Calculated properties

formula; symmetry; case; theory; remark; highest optical phonon frequency at Γ [1/cm]; experimental value
SrO2; Cmcm; -3% uniaxial strain along [100]; r2SCAN+D4; without LO-TO splitting; 883; unstrained SrO2 (I4/mmm): highest zone-centre phonon 865 cm⁻¹ (powder, Raman)
Rh3PtGa2; P2/m; +2% equibiaxial strain in (001); r²SCAN; without LO-TO splitting; 243; -
CuSiSbS; R3m; -; GGA-PBEsol; without LO-TO splitting; 527; -
Co2NiCdN; P4/mmm; -; GGA-PBEsol; without LO-TO splitting; 551; -
carbon tetrafluoride phase II; -; -; PET-OMAD-S+D3(BJ) (machine-learned potential); without LO-TO splitting; 1247; -
IrPt4; I4/m; -2% axial strain in the [110] direction; HSE; without LO-TO splitting; 186; -
rhombohedral potassium niobate; R3m; -; r2SCAN+D3(BJ); without LO-TO splitting; 588; highest zone-centre phonon 600 cm⁻¹ (A1(TO) frequency)
Zn2HgSe2Te; Cm; applied [100]–[010] shear of +0.75%; Stillinger-Weber (force field); without LO-TO splitting; 320; -